compound & symmetry & case & theory & calculated band gap [eV] & experiment \\
\hline
orthorhombic SiAs2 & - & free-standing 2D crystal, 2 layers & HISS & 2.1 & - \\
Zr3Fe2Au(101) & P4/mmm, no. 123 & 11.8 Å film & HSE06 hybrid DFT & 0.0 & - \\
IrPt & - & (001) surface slab, about 8 Å thick, with Ni for the outermost Ir & HISS & 0.0 & - \\
β-tridymite SiO2 & P63/mmc & - & r2SCAN meta-GGA & 6.0 & SiO2 (quartz, P3121): band gap 9.0 eV (approximate) \\
Ca2V2O7 & C2/m, no. 12 & - & PBEsol+U & 3.5 & Ca2V2O7 (P-1): band gap 2.67 eV (powder, UV-visible absorption edge) \\
InAl2PAs2 & C2/m, no. 12 & - & DFT (PBEsol) & 0.0 & - \\
Zn3S2Te(010) & Imm2, no. 44 & 11.9 Å film & HSEsol & 2.2 & - \\
W3SiGe5 & C2, no. 5 & - & DFT (PBEsol) & 0.0 & - \\
Sc4TiO4Se4 & C2/m & - & HSE06 hybrid DFT & 0.6 & - \\
V9Cu(010) & Cmmm, no. 65 & 4.0 Å film & r²SCAN+rVV10 & 0.0 & - \\
PdN2O6 & P2_1/c, no. 14 & free-standing 2D crystal, 2 layers & DFT-LDA & 1.4 & - \\
Hf2Au3 & - & (110) surface slab, about 7 Å thick, with Ag for the outermost Au & HSE06 hybrid DFT & 0.0 & - \\
Hf4GeC2P & P-6m2, no. 187 & - & HSEsol & 0.0 & - \\
Cs3IrF6 & C2/m & - & HSE06 hybrid DFT & 4.5 & - \\
MnNi4Si4Ge2 & C2 & - & HSE06 hybrid DFT & 0.0 & - \\
Mg2SSe(010) & Pmmn, no. 59 & 10.6 Å film & DFT-LDA & 1.9 & - \\
WMoSeTe3 & Pmn21 & - & HSEsol & 1.2 & - \\
CdSn5Te2S4 & C2/m & - & HSE06 hybrid DFT & 0.5 & - \\
Sc2Te3(010) & P2_1/m, no. 11 & 4.1 Å film & r2SCAN meta-GGA & 1.6 & - \\
Na3Ba3As2Bi & - & (10-10) surface slab, about 7 Å thick (on the ordered crystal's own axes), with Sr for the outermost Ba & r2SCAN meta-GGA & 0.4 & - \\
Ti2RhN(11-20) & R-3m, no. 166 & 5.8 Å film & DFT (PBEsol) & 0.0 & - \\
KIBr2(10-10) & R-3m, no. 166 & 9.1 Å film & r2SCAN meta-GGA & 1.9 & - \\
La3As2S & Immm & (100) surface, 8.5 Å film & HSE06 hybrid DFT & 0.0 & - \\
half-Heusler TiNiGe & F-43m, no. 216 & - & r²SCAN+rVV10 & 0.7 & - \\
BaGaGeSb3 & P2_1/m, no. 11 & - & HSE06 hybrid DFT & 0.0 & - \\
W3MoC4(100) & Imm2, no. 44 & 5.8 Å film & HSE06 hybrid DFT & 0.0 & - \\
HfIrCuAl(110) & F-43m, no. 216 & 4.4 Å film & r²SCAN-L & 0.0 & - \\
ZrPd5In4 & P4/mmm, no. 123 & - & HSE06 hybrid DFT & 0.0 & - \\
MgBi2O4(010) & C2/m, no. 12 & 5.0 Å film & HSE06 hybrid DFT & 2.5 & - \\
SrCa4Mg & - & (110) surface slab, about 8 Å thick (on the ordered crystal's own axes), with La for the outermost Ca & r2SCAN meta-GGA & 0.0 & - \\
TiAu & - & (100) surface slab, about 14 Å thick, with Ag for the outermost Au & HSE12s & 0.0 & - \\
CaNi4Sn6 & I-42m, no. 121 & - & r2SCAN meta-GGA & 0.0 & - \\